We ran PBEsol on Sc$_{4}$As$_{3}$Te in Cmmm (remark: without LO-TO splitting) and found that its maximum zone-center phonon frequency (no LO-TO splitting) is 279 1/cm.
When CaWO$_{4}$ in I4$_{1}$/a (uniaxial strain ∥ [001]: +2%, transverse dimensions constant) is calculated with r2SCAN (remark: without LO-TO splitting), the maximum zone-center phonon frequency (no LO-TO splitting) is 922 1/cm. Experimentally, unstrained CaWO4 (scheelite, I41/a) has a highest zone-centre phonon of 912 cm⁻¹ (quoted from earlier observation).
When ordered In$_{0.6}$Al$_{0.4}$P$_{0.6}$As$_{0.4}$ in R3m (at 1.5 gigapascals) is calculated with PBE0 (remark: without LO-TO splitting), the maximum zone-center phonon frequency (no LO-TO splitting) is 453 1/cm.
We ran PBEsol on NaLiCdO$_{2}$ in C2/m (ε$_{biax}$ = +0.75% in the (001) plane) (remark: without LO-TO splitting) and found that its maximum zone-center phonon frequency (no LO-TO splitting) is 541 1/cm.
We ran PET-OMat-S (machine-learned potential) on In$_{2}$AuSn$_{2}$ in P3m1 (remark: without LO-TO splitting) and found that its maximum zone-center phonon frequency (no LO-TO splitting) is 117 1/cm.
When FePdPt2 in P4/mmm (-0.75% uniaxial strain along [110]) is calculated with PBEsol (remark: without LO-TO splitting), the maximum zone-center phonon frequency (no LO-TO splitting) is 221 1/cm.
When Li$_{2}$PbGeTe$_{4}$ in I$\bar{4}$2m is calculated with PET-OMat-S (machine-learned potential) (remark: without LO-TO splitting), the maximum zone-center phonon frequency (no LO-TO splitting) is 337 1/cm.
We ran SevenNet-0 (machine-learned potential) on Zn$_{4}$Hg$_{2}$Se$_{2}$TeS$_{3}$ in C2 (remark: without LO-TO splitting) and found that its maximum zone-center phonon frequency (no LO-TO splitting) is 251 1/cm.
When Co$_{2}$N in Pnnm (ε$_{biax}$ = +2.4% in the (001) plane) is calculated with PET-OMAD-S (machine-learned potential) (remark: without LO-TO splitting), the maximum zone-center phonon frequency (no LO-TO splitting) is 606 1/cm.
When Sc$_{2}$PtO$_{2}$ in I4/mmm is calculated with PBEsol (remark: without LO-TO splitting), the maximum zone-center phonon frequency (no LO-TO splitting) is 637 1/cm.
We ran PBEsol on AuCuHgGeS4 in I-4 (on the lattice of AuCuHgSiS4) (remark: without LO-TO splitting) and found that its maximum zone-center phonon frequency (no LO-TO splitting) is 372 1/cm.
We ran PET-OMat-S (machine-learned potential) on ordered Sr$_{0.5}$Ca$_{0.5}$O in P4/mmm (constrained to the CaCdO$_{2}$ lattice) (remark: without LO-TO splitting) and found that its maximum zone-center phonon frequency (no LO-TO splitting) is 442 1/cm.
When GaAl$_{2}$N$_{2}$As in I$\bar{4}$m2 is calculated with PET-OMat-S (machine-learned potential) (remark: without LO-TO splitting), the maximum zone-center phonon frequency (no LO-TO splitting) is 577 1/cm.
When Zr$_{2}$Ru$_{3}$Si in R$\bar{3}$m is calculated with PET-OMat-S (machine-learned potential) (remark: without LO-TO splitting), the maximum zone-center phonon frequency (no LO-TO splitting) is 418 1/cm.
We ran r2SCAN on cubic spinel Zn$_{2}$GeO$_{4}$ (remark: without LO-TO splitting) and found that its maximum zone-center phonon frequency (no LO-TO splitting) is 753 1/cm. As measured, Zn2GeO4 (R-3) has a highest zone-centre phonon of 802 cm⁻¹ (micro-Raman).
We ran HSE06 on Ga$_{2}$B$_{2}$NAs$_{3}$ in Cm (remark: without LO-TO splitting) and found that its maximum zone-center phonon frequency (no LO-TO splitting) is 734 1/cm.